Crystal	Symmetry	Case	Functional	Remark	net spin moment [μB per atom]	experimental value
TaCo	Pm-3m	-	mTASK	not the ground state	0.94	-
CdNi2Pt3	P4/mmm	-	PBEsol+SOC	-	0.31	-
MnTe	Cmc21	+1.6% uniaxial strain along [100]	PBEsol+SOC	-	0.00	-
NiCo2Pd	P4mm	-	PBEsol	-	1.09	-
CoC2N2S2	P-1	-	vdW-DF-C09	-	0.00	-
MoFe3	I4/mmm	-	SCAN+rVV10	doubtful: it relaxed to a cell whose proportions differ from the given one's by over 8%	1.52	-
Pt3Co	C2/m	+3.6% biaxial strain in the (001) plane	HSE12s	-	0.89	unstrained Co0.25Pt0.75 (Pm-3m): saturation moment per atom = 0.7 μB
Ag4CoFePd6	I4/mmm	-	PBEsol	not the ground state	0.51	-
PbCoNb	F-43m	on the lattice of NbIrPb	DD-PBE0	-	0.00	-
Ni4PtMn	Cmmm	+0.75% uniaxial strain along [100]	HSE12s	-	1.44	-
AuIrSc4	P4/mmm	on the lattice of Ti4IrAu	TM	-	0.49	-
Cu2CoCrO4	C2/m	-2.4% biaxial strain in the (001) plane	HISS	-	0.00	-
Co2YSiP	I4mm	-	mBEEF	-	0.25	-
CrNb2CN2	Immm	+3% biaxial strain in the (010) plane	LDA	-	0.00	-
GaFe7	I4/mmm	+1.5% biaxial strain in the (110) plane	OFR2	-	2.12	-
CuCrTe4	P2/m	+1.5% biaxial strain in the (100) plane	r2SCAN+rVV10	-	0.49	-
BiPtEr	F-43m	-	LDA	-	0.93	-
AuRh	Fddd	-	WC	-	0.44	-
MnSr2O3	Immm	+0.5% uniaxial strain along [010]	LDA	-	0.57	-
Heusler InPd2Mn	-	at 2.5 GPa	r2SCAN	-	1.11	-
Pd2PtFe3	Cmmm	-	LDA	-	1.58	-
AlB2-type CrB2	-	+0.75% shear strain between [1-100] and [11-20]	HSE06	-	0.78	-
Au7V	Fm-3m	on the lattice of VRh7	HISS	-	0.37	-
Ga2ZnCo6V3	Immm	-	LDA	-	0.40	-